HSE06 hybrid DFT gives tetragonal PbF2 (P42/mnm) a V/N of 21 Å³ per atom. In experiments on PbF2 (Fm-3m), the volume is 17.38 Å³/atom (diffraction). r²SCAN+rVV10 predicts that the (001) triclinic PbZn4SnO4 surface (P1) has a surface energy γ of 0.4 J m-2. r2SCAN meta-GGA predicts that AcRuGe (P4/nmm) has a bulk modulus B of 57 GPa. HSE06 hybrid DFT gives orthorhombic BaZn(PO4)F (Pna21) a calculated Eg of 6.1 eV. r²SCAN+rVV10 gives the (021) surface of Pt2B (Cmcm) a work function Φ of 5.5 eV. an estimate of Ce³⁺'s light (r²SCAN+U ΔSCF and a learned potential's force constants) gives monoclinic Ba2Ca3Si2N6 (C2/c) a Ce(III) luminescence Stokes shift (est.) of 0.62 eV and a predicted full width at half maximum of each of the two Ce³⁺ emission sub-bands at room temperature of 327 meV. G0W0 with spin-orbit coupling gives monoclinic ordered CsTe0.75Se0.25 (P2/m) a calculated Eg of 2.5 eV. r2SCAN meta-GGA gives the (011) monoclinic SrCaBiTaO6 surface (P21) a surface energy γ of 0.7 J m-2. r2SCAN meta-GGA gives triclinic Cs8Zr4Ti6Ge6O35Te (P1) a magnetization M of 0.0 μB/atom. r²SCAN+rVV10 predicts that rhombohedral BeB12N2 (R-3m) has a crystal density of 2.57 g/cc, a formation energy with respect to competing phases of -74 meV per atom and an atomisation energy per atom of 6.44 eV/atom. r2SCAN meta-GGA gives the (10-11) trigonal CaMgZnAs2 surface (P3m1) a surface energy γ of 0.5 J m-2. r2SCAN meta-GGA predicts that Ti2TaO2N (Amm2) has a ΔHf of -2.3 eV/atom. HSE06 hybrid DFT predicts that monoclinic Li8Hf7N12 (C2/m) has a calculated minimum direct band gap of 2.67 eV and a calculated SOC-corrected band gap of 2.14 eV. r²SCAN+rVV10 gives trigonal NaSr4Ni6Zn2Si (P-3m1) a V/N of 23 Å³ per atom. r²SCAN+rVV10 gives orthorhombic RbY7Te20 (Cmcm) a crystal density of 6.04 g/cc, an atomisation energy per atom of 4.05 eV/atom and a N(EF) of 0.043 per eV per atom. r2SCAN meta-GGA gives orthorhombic ThCo2AsN (Cmcm) a magnetization M of 0.0 μB/atom. HSE06 hybrid DFT predicts that monoclinic Cs3RbTlAl3S8 (C2) has a calculated Eg of 3.1 eV. r2SCAN meta-GGA gives orthorhombic Tl2GeO3 (Cmc21) a V/N of 19 Å³ per atom. r²SCAN+rVV10 gives monoclinic Tl2Cd2GaTa3O14 (C2/m) a V/N of 12 Å³ per atom. G0W0@r²SCAN predicts that hexagonal Zr5Ge3 (P63/mcm) (start: r²SCAN) has a quasiparticle residue ZF at the Fermi surface in G₀W₀ starting from r2SCAN of 0.71, a reduction in band dispersion at EF by G₀W₀ corrections to r²SCAN of 2 % and an occupied bandwidth from G₀W₀ on top of r²SCAN of 4.88 eV. r2SCAN meta-GGA predicts that the (103) orthorhombic TiFeCo surface (Imma) has a surface energy γ of 2.5 J m-2. r2SCAN meta-GGA gives orthorhombic LiCdInO3 (Imm2) a ΔHf of -1.7 eV/atom. r2SCAN meta-GGA gives tetragonal CsCu5AuP2 (P4/mmm) a formation energy with respect to competing phases of 17 meV per atom and a N(EF) of 0.33 per eV per atom. G0W0@r²SCAN gives trigonal InSiS3 (P-31m) a calculated Eg^QP (G₀W₀) of 2.30 eV. HSE06+D3 predicts that tetragonal BaSrCuMgO2SeF (P4/nmm) has a magnetization M of 0.0 μB/atom. HSE06 hybrid DFT predicts that tetragonal ordered CuGa0.75Al0.25Te2 (P-4m2) has a calculated Eg of 0.7 eV. Experimentally, CuGa0.75Al0.25Te2 (alloy, I-42d) has a band gap of 1.34 eV (nanostructure). r2SCAN meta-GGA gives Cs2NaFe2Co10As36 (P-3) a modulus of elasticity in shear of 96 GPa and a modulus of elasticity in tension of 226 GPa. r²SCAN+U gives tetragonal Ba16LaCu7TaTe7O48 (P4/mmm) a ΔHf of -2.2 eV/atom. learned potential, on a structure that it relaxed and DFT didn't gives the (105) tetragonal CoNi2OsIr4Pt2 surface (P4/mmm) (slab: large) an E_ads(N) from an ML potential on its own relaxed geometry without DFT relaxation of -0.44 eV, an E_ads(O) from an ML potential on its own relaxed geometry without DFT relaxation of 0.35 eV and a ΔE_N* − ΔE_O* (ML potential, geometry relaxed by the same potential and not by DFT) of -0.78 eV. r2SCAN meta-GGA predicts that orthorhombic NdScO3 (Pnma) has a ΔHf of -3.8 eV/atom. r²SCAN+rVV10 gives Zr4Ni4Ge3Si (P-43m) a crystal density of 7.11 g/cc, a formation energy with respect to competing phases of 17 meV per atom and an atomisation energy per atom of 5.90 eV/atom. r²SCAN+rVV10 gives monoclinic ordered Cd0.125Zn0.875P2 (C2) a crystal density of 3.71 g/cc, a formation energy with respect to competing phases of 4 meV per atom and an atomisation energy per atom of 3.20 eV/atom.